We ran PBE+U on HoInV2O8 (P4/nnc, No. 126) and found that its atomic volume is 11.6 Å3/atom.
When CdZnSn2O6 (R3, No. 146) (-0.75% biaxial strain parallel to (10-10)) is calculated with PBEsol, the atomic volume is 12.1 Å3/atom.
When Cd2MgS2Se (P3m1, No. 156) is calculated with PET-OMat-S (machine-learned potential), the atomic volume is 26.3 Å3/atom.
We ran r2SCAN+rVV10 on mercury telluride (HgTe) (P63/mmc, No. 194) and found that its atomic volume is 28.4 Å3/atom. In the lab, HgTe (F-43m) shows a volume of 33.85 Å³/atom (diffraction).
When tin ditelluride (SnTe2) (I-42d, No. 122) is calculated with PBEsol, the atomic volume is 35.9 Å3/atom.
We ran PBEsol on beta-zinc metaphosphate (-1% uniaxial deformation along [010]) and found that its atomic volume is 13.4 Å3/atom. Experimentally, unstrained ZnP2O6 (Cc) has a volume of 13.17 Å³/atom (293 K, diffraction).
We ran rev-vdW-DF2 on GeBiSb3Te7 (P3m1, No. 156) (-1.5% biaxial strain parallel to (11-20)) and found that its atomic volume is 31.4 Å3/atom.
We ran MACE-MPA-0 (machine-learned potential) on Sc3YGa2N6 (Cm) and found that its atomic volume is 13.9 Å3/atom.
When NbCo2Al (P4/mmm) is calculated with PBE, the atomic volume is 12.8 Å3/atom.
When NbOS (Cmmm) is calculated with vdW-DF-C09, the atomic volume is 15.3 Å3/atom.
We ran PBE on germanium dioxide (GeO2) (P63/mmc, No. 194) and found that its atomic volume is 21.5 Å3/atom. In experiments on GeO2 (P42/mnm), the volume is 9.26 Å³/atom (diffraction).
We ran PET-OMat-S (machine-learned potential) on CrCoO3 (R3c, No. 161) (remark: not the ground state) and found that its atomic volume is 9.4 Å3/atom.
When YInAlN3 (P3m1, No. 156) (-2% biaxial strain parallel to (0001)) is calculated with PBEsol, the atomic volume is 11.4 Å3/atom.
When Nb3Mo5N8 (Cm, No. 8) (-0.8% uniaxial deformation along [100]) is calculated with PET-MAD-S 1.6 (machine-learned potential), the atomic volume is 10.4 Å3/atom.
We ran PBEsol on Cs2VPbCl6 (Fm-3m) and found that its atomic volume is 29.1 Å3/atom.
When SiGe (Cm) is calculated with Tersoff (force field), the atomic volume is 21.3 Å3/atom.